Simulation summary

* LaPbSbO$_{6}$ [P312, No. 149], at 10 GPa: GW (G₀W₀@HSE06) computed energy band gap 4.69 eV
* TlCdSbCl$_{6}$ [P312, No. 149]: MGGAC electron band mass 1.24 m_0
* Cs$_{2}$KAg$_{3}$C$_{6}$ [C2/m, No. 12]: r2SCAN meta-GGA average distance between Cs and its 8 nearest neighbours 3.396 angstrom, average distance between K and its 8 nearest neighbours 3.227 angstrom
* HfFe$_{4}$Pd [F$\bar{4}$3m, No. 216]: DFT-LDA computed energy band gap 0.00 eV
* zircon-type LuVO$_{4}$ [I4$_{1}$/amd, No. 141]: SevenNet-0+D3(BJ) (machine-learned potential) (remark: without LO-TO splitting) highest phonon wavenumber at q = 0 (without LO–TO splitting) 888 cm-1 [measured: highest zone-centre phonon 900 cm⁻¹ (single crystal, polarized micro-Raman spectroscopy)]
* GaBAs$_{2}$ [P$\bar{4}$m2, No. 115], at 6 GPa: PBE0-1/3 computed energy band gap 2.24 eV
* ZrO [Fm-3m], on the lattice of ZrC: PET-OMat-S (machine-learned potential) (remark: without LO-TO splitting) highest phonon wavenumber at q = 0 (without LO–TO splitting) 341 cm-1
* TaFeIrAl [F-43m]: revTPSS ΔE$_{f}$ -0.57 eV atom⁻¹
* RbSnP [R3m, No. 160]: GGA-PBEsol computed lowest direct bandgap 0.841 eV
* Mn4InAl [Cmmm]: PET-OMat-S (machine-learned potential) V/N 13.1 Å³ per atom
* HfZr$_{2}$Rh [P4/mmm, No. 123]: SevenNet-0 (machine-learned potential) bulk modulus K 118 GPa
* HgTe [F$\bar{4}$3m, No. 216], +2% uniaxial strain along [111]: rev-vdW-DF2 (remark: without LO-TO splitting) highest phonon wavenumber at q = 0 (without LO–TO splitting) 103 cm-1 [measured: HgTe (zinc blende, F-43m): highest zone-centre phonon 116 cm⁻¹ (film, 1.5 K, resonant Raman scattering)]